Computed values

compound & space group & case & functional & result & measured \\
\hline
TaVN2 & P-6 & uniaxial strain ε = +1.5% along [0001] & PBE & energy relative to the unstrained cell 3.938 meV/atom; uniaxial stress, positive in tension 8.309 GPa & - \\
InAlO3 & R3c & - & PW91 & mean electron mass 0.27 m_e & - \\
HfO2 & P3221 & - & MACE-MPA-0 (machine-learned potential) & volume 22.9 Å³/atom & HfO2 (P21/c): volume = 11.53 Å³/atom (diffraction) \\
YGe2TaO6 & Fm-3m & - & PBE & calculated smallest direct gap 1.349 eV & - \\